Calculated properties

With PBEsol, we obtain for Cd₄BeSe₂Te₃ (space group Imm2) a volume of 29.2 Å³ per atom.
With PET-OMAD-S (machine-learned potential), we obtain for HfWO₅ (space group Pm) (+2.25% uniaxial strain along [100]) a volume of 13.7 Å³ per atom.
Calculations on TlIn2P3 (space group P3m1) with SevenNet-l3i5 (machine-learned potential) yield a volume of 26.9 Å³ per atom.
Calculations on ordered NbAs₀.₅P₀.₅ (space group Imm2) with PET-OMat-S (machine-learned potential) yield a volume of 17.0 Å³ per atom.
With r2SCAN, we obtain for AgThCuS₃ (space group Cmcm) a volume of 21.3 Å³ per atom.
Calculations on ordered Si₀.₅Ge₀.₅ (space group Pmma) (at 3 GPa) with PBEsol yield a volume of 20.7 Å³ per atom.
Calculations on Pd₄Cu₅Sn₃ (space group P3m1) with PET-OMat-S (machine-learned potential) yield a volume of 15.4 Å³ per atom.
With PBE+D3(BJ), we obtain for Cd₂Sb₂Te₅ (space group P-3m1) (+0.75% uniaxial strain along [11-20]) a volume of 29.4 Å³ per atom.
Calculations on ordered ZnS₀.₅Se₀.₅ (space group P3m1) (+1.5% uniaxial strain along [11-20]) with PET-OMat-S (machine-learned potential) yield a volume of 22.0 Å³ per atom.
Calculations on orthorhombic NiGe (space group Pnma) (+1% uniaxial strain along [010]) with LDA yield a volume of 12.7 Å³ per atom. Experiment gives unstrained NiGe (Pnma) a volume of 13.40 Å³/atom (diffraction).
With LDA, we obtain for NbSn₃S₈ (space group Pm) a volume of 21.1 Å³ per atom.
Calculations on HfPdTi (space group Pnma) (at 10 GPa) with PBE yield a volume of 17.4 Å³ per atom.
With r2SCAN, we obtain for Sn₂Zn₃SSe₄ (space group Cm) a volume of 22.4 Å³ per atom.
With PBE, we obtain for wurtzite InP (space group P63mc) a volume of 26.4 Å³ per atom. Experiment gives InP (F-43m) a volume of 25.27 Å³/atom (diffraction).
Calculations on ordered AlTe₀.₅Se₀.₃₇₅S₀.₁₂₅ (space group P3m1) (-3.6% biaxial strain in the (0001) plane) with PBE+D3(BJ) yield a volume of 25.5 Å³ per atom.
Calculations on Ag₅InSnSb (space group Pmm2) (+1.5% biaxial strain in the (001) plane) with PET-OMAD-S (machine-learned potential) yield a volume of 19.7 Å³ per atom.
Calculations on CuGaSSe (space group Cc) (+2.4% biaxial strain in the (100) plane) with AM05+U yield a volume of 20.7 Å³ per atom.
Calculations on ordered ZrGe₀.₅Si₀.₅O₄ (space group I-4) with rigid-ion Morse (force field) yield a volume of 10.2 Å³ per atom.
Calculations on PbSiGe₂ (space group Pmm2) (+0.8% uniaxial strain along [100]) with PBE yield a volume of 27.6 Å³ per atom.
Calculations on Ga₃SbAs₂ (space group I-4m2) with PET-OMat-S (machine-learned potential) yield a volume of 25.8 Å³ per atom.
With PET-OMAD-S (machine-learned potential), we obtain for ordered Cd₀.₆Hg₀.₂Zn₀.₂Se (space group Cc) a volume of 27.0 Å³ per atom.
Calculations on Fe2CuNi5 (space group Pmmm) (+1% biaxial strain in the (001) plane) with EAM (force field) yield a volume of 11.3 Å³ per atom.
Calculations on Ge₃Si₁₁ (space group Imm2) with SevenNet-0 (machine-learned potential) yield a volume of 21.0 Å³ per atom.
Calculations on ordered Ta₀.₅Nb₀.₅As₀.₅P₀.₅ (space group Imm2) (-0.5% biaxial strain in the (100) plane) with LDA yield a volume of 16.0 Å³ per atom.